{"formula": "intermetallic Ba2Ag3Ga", "sg": "Pmm2, #25", "xc": "optB88-vdW", "remark": "doubtful: it includes the strain energy of another functional's geometry", "formation energy [eV per atom]": -0.37}
{"formula": "intermetallic LiCu3", "sg": "Pm-3m, #221", "xc": "r²SCAN", "formation energy [eV per atom]": 0.00}
{"formula": "Al5As4Sb", "sg": "I-4m2", "xc": "PBEsol", "bulk modulus [GPa]": 68}
{"formula": "cadmium bismuth hafnium oxide (CdBi2HfO6)", "sg": "R3, #146", "xc": "LDA", "remark": "doubtful: it includes the strain energy of another functional's geometry", "formation energy [eV per atom]": -2.19}
{"formula": "strontium nickel zinc nitride (Sr2NiZnN)", "sg": "P4/mmm, #123", "xc": "PBEsol", "volume [Å³ per atom]": 20.4}
{"formula": "platinum tin sulfide (PtSnS)", "sg": "Pca2_1, #29", "xc": "DD-r2SCANH", "computed smallest direct gap [eV]": 1.212}
{"formula": "titanium cobalt germanide (TiCoGe)", "sg": "P6_3/mmc, #194", "xc": "PET-OMat-S (machine-learned potential)", "volume [Å³ per atom]": 13.5}
{"formula": "calcium copper selenide (CaCu2Se2)", "sg": "P-3m1, #164", "xc": "HISS+SOC", "volume [Å³ per atom]": 19.9}
{"formula": "intermetallic Zr2RhAu", "sg": "P4/mmm, #123", "xc": "PBEsol", "elastic constant C13 [GPa]": 162.9, "elastic constant C33 [GPa]": 238.3, "elastic constant C44 [GPa]": 80.02, "Drude plasma energy (mean over directions) [eV]": 6.123, "Drude plasma energy (in the basal plane) [eV]": 6.064, "Drude plasma energy (along c) [eV]": 6.239}
{"formula": "cesium rubidium thallium fluoride (Cs2RbTlF4)", "sg": "P2/m, #10", "xc": "PBEsol", "mean electron effective mass [electron masses]": 0.61}
{"formula": "RbRuO3", "sg": "R-3m", "xc": "MACE-MPA-0 (machine-learned potential)", "volume [Å³ per atom]": 16.1}
{"formula": "bismuth indium fluoride (BiInF6)", "sg": "R-3, #148", "xc": "HSE06", "computed smallest direct gap [eV]": 6.163, "hole mass (harmonic mean over directions) [m_e]": 0.949}
{"formula": "TeO2", "sg": "Pmc21", "xc": "HSE06+D3(BJ)", "remark": "without LO-TO splitting", "highest zone-center phonon frequency [cm⁻¹]": 836, "observed": "TeO2 (alpha-TeO2 tetragonal, P41212): highest zone-centre phonon 784 cm⁻¹ (single crystal, polarized Raman)"}
{"formula": "Lu1 N2 O1 Ta1", "sg": "Fmm2, #42", "xc": "r²SCAN", "remark": "doubtful", "hole mass (harmonic mean over directions) [m_e]": 1.034}
{"formula": "BiGaSO6", "sg": "P312", "xc": "RS-DDH", "computed band gap [eV]": 4.15}
{"formula": "Zr2GaC MAX phase", "xc": "PBEsol", "elastic constant C33 [GPa]": 236.0, "elastic constant C44 [GPa]": 87.19, "Poisson's ratio (Hill average)": 0.224, "longitudinal speed of sound in a polycrystal [km/s]": 6.294, "transverse speed of sound in a polycrystal [km/s]": 3.753, "elastic Debye temperature [K]": 484.8}